With MACE-MPA-0 (machine-learned potential), we obtain for NiAgTe (P4/nmm, #129) (remark: without LO-TO splitting) a highest optical phonon frequency at Γ of 132 cm⁻¹.
With PBE0, we obtain for BaCa2SeO6 (R-3, #148) (+1% biaxial strain in the (0001) plane) (remark: without LO-TO splitting) a highest optical phonon frequency at Γ of 703 cm⁻¹.
Calculations on RbAuC2 (P4/mmm, #123) (-4.5% uniaxial strain along [001], other dimensions held) with PBEsol (remark: without LO-TO splitting) yield a highest optical phonon frequency at Γ of 2174 cm⁻¹. As measured, unstrained RbAuC2 (P4/mmm) has a highest zone-centre phonon of 1991 cm⁻¹ (powder, Raman).
Calculations on SnGeO2 (P4/nmm, #129) (+2% uniaxial strain along [100], other dimensions held) with rev-vdW-DF2 (remark: without LO-TO splitting) yield a highest optical phonon frequency at Γ of 503 cm⁻¹.
With HSE06, we obtain for Cu2ZnBr4 (P-42m, #111) (at 3 GPa) (remark: without LO-TO splitting) a highest optical phonon frequency at Γ of 222 cm⁻¹.
With PBEsol, we obtain for LaLuTa2O8 (C2, #5) (remark: without LO-TO splitting) a highest optical phonon frequency at Γ of 798 cm⁻¹.
Calculations on TiIrAgAl6 (P4mm, #99) with PET-OMat-S (machine-learned potential) (remark: without LO-TO splitting) yield a highest optical phonon frequency at Γ of 371 cm⁻¹.
Calculations on Mg5Au3 (Cmmm, #65) with PET-OMat-S (machine-learned potential) (remark: without LO-TO splitting) yield a highest optical phonon frequency at Γ of 316 cm⁻¹.
Calculations on Cd2HgZnSe3S (Pmm2) (+2.4% biaxial strain in the (001) plane, other dimensions held) with PET-MAD-S 1.6 (machine-learned potential) (remark: without LO-TO splitting) yield a highest optical phonon frequency at Γ of 248 cm⁻¹.
Calculations on BaAu3Si (R3m, #160) with PBEsol (remark: without LO-TO splitting) yield a highest optical phonon frequency at Γ of 311 cm⁻¹.
With N12, we obtain for MnFe2ZnN (P4/mmm, #123) (remark: without LO-TO splitting) a highest optical phonon frequency at Γ of 594 cm⁻¹.
With MACE-MPA-0 (machine-learned potential), we obtain for GaScIn2N4 (Cm, #8) (-1% biaxial strain in the (100) plane) (remark: without LO-TO splitting) a highest optical phonon frequency at Γ of 560 cm⁻¹.
With PET-MAD-S 1.6 (machine-learned potential), we obtain for RbLi2CuSe2 (I4mm, #107) (remark: without LO-TO splitting) a highest optical phonon frequency at Γ of 337 cm⁻¹.
Calculations on Be2Si2P3Sb (C2, #5) with PBEsol (remark: without LO-TO splitting) yield a highest optical phonon frequency at Γ of 592 cm⁻¹.
Calculations on In3Al3As2Sb4 (P3m1, #156) with r2SCAN (remark: without LO-TO splitting) yield a highest optical phonon frequency at Γ of 351 cm⁻¹.
Calculations on Cu2SiS3 (Imm2, #44) with r2SCAN (remark: without LO-TO splitting) yield a highest optical phonon frequency at Γ of 557 cm⁻¹.
Calculations on Mo2RhNi (Pmmm, #47) with PBEsol (remark: without LO-TO splitting) yield a highest optical phonon frequency at Γ of 246 cm⁻¹.
Calculations on MgAl2Te4 (I422, #97) with PET-OMAD-S (machine-learned potential) (remark: without LO-TO splitting) yield a highest optical phonon frequency at Γ of 333 cm⁻¹.
With PET-OMAD-S (machine-learned potential), we obtain for Cu5Sn (C2) (remark: without LO-TO splitting) a highest optical phonon frequency at Γ of 233 cm⁻¹.
With PET-OMat-S (machine-learned potential), we obtain for HfIr2Ga (I4/mmm) (remark: without LO-TO splitting) a highest optical phonon frequency at Γ of 190 cm⁻¹.
Calculations on rubidium ozonide (P2_1, #4) with HSE06 (remark: doubtful: it relaxed to a cell whose proportions differ from the given one's by over 8%; without LO-TO splitting) yield a highest optical phonon frequency at Γ of 1138 cm⁻¹.
Calculations on GST124 (R3m, #160) (+1.5% shear strain between [1-100] and [0001]) with r2SCAN+rVV10 (remark: without LO-TO splitting) yield a highest optical phonon frequency at Γ of 186 cm⁻¹. Measurements on GeSb2Te4 (alloy, R-3m) find a highest zone-centre phonon of 172.5 cm⁻¹ (film, Raman scattering at 633 nm).
With HISS, we obtain for Ir4NiAu (P4/mmm, #123) (remark: without LO-TO splitting) a highest optical phonon frequency at Γ of 260 cm⁻¹.
Calculations on AuCuHgSiS4 (I-4, #82) with r2SCAN (remark: without LO-TO splitting) yield a highest optical phonon frequency at Γ of 484 cm⁻¹.